DFT results

## Na3SeO4F (I4/mcm)
SevenNet-0 (machine-learned potential) results
formation energy: -1.6 eV atom⁻¹

## chromium iridium telluride (CrIr2Te4) (C2/m)
DFT-PBEsol results
electronic DOS in a window of about ±0.2 eV centered on the Fermi energy: 0.496 states/eV per atom
DOS spin polarization near EF: 35.25 %
highest spin moment of any atom: 3.211 μ_B

## strontium magnesium silver arsenide (Sr3Mg2Ag2As4) (P-3m1)
DFT-r2SCAN results
formation energy: -1.0 eV atom⁻¹

## lead carbide (Pb3C) (Cmme)
OFR2 results
electronic DOS in a window of about ±0.2 eV centered on the Fermi energy: 0.430 states/eV per atom

## titanium tantalum thallium carbide (Ti3TaTl2C2) (P3m1), under 1.5 GPa
DFT-HSE06 results
computed band gap: 0.0 eV

## strontium lead oxide (SrPbO3) (I4/mcm)
HSE12s results
conduction-band effective mass: 0.24 m_e

## LaCu2BiO2S2 (Cmm2)
DFT-PBEsol results
remark: doubtful
harmonic average of the effective mass of holes over crystal directions: 1.435 m_e

## W4S6TeSe (Pm)
r²SCAN+D3(BJ) results
formation energy: -0.8 eV atom⁻¹

## C22H2F10O2Se3 (P-1)
optB86b-vdW results
remark: doubtful: it includes the strain energy of another functional's geometry
formation energy: -0.4 eV atom⁻¹

## YPt7 (Fm-3m)
WC results
remark: doubtful
electronic DOS in a window of about ±0.2 eV centered on the Fermi energy: 1.024 states/eV per atom

## zirconium silicide (Zr2Si) (I4/mcm), uniaxial strain ε = -2.4% along [110]
DFT-r2SCAN results
average volume per atom: 19 A^3/atom
experiment: unstrained Zr2Si (I4/mcm): volume = 19.29 Å³/atom (diffraction)

## calcium zinc telluride (Ca4ZnTe5) (R-3m)
DFT-PBEsol results
formation energy: -1.3 eV atom⁻¹

## Fe3GaN (Cmcm), +1.5% biaxial strain in the (001) plane
PET-OMat-S (machine-learned potential) results
average volume per atom: 11 A^3/atom

## Cs4Ag2AsSb (Amm2)
DFT-PBEsol results
harmonic average of the effective mass of holes over crystal directions: 1.070 m_e

## W-Ta-Ni compound W2Ta3Ni (P4/mmm)
EAM (force field) results
arithmetic mean of the Voigt and Reuss shear moduli: 81.85 GPa
Hill-averaged Young's modulus: 217.7 GPa
ν (Hill average): 0.330
longitudinal sound speed in the polycrystalline material: 4.404 km s⁻¹
polycrystalline shear wave velocity: 2.219 km s⁻¹
elastic Debye temperature θD: 293.1 K

## Mg-Nb-Ir compound Mg3NbIr4 (I4_1/amd)
DFT-r2SCAN results
formation energy: -0.6 eV atom⁻¹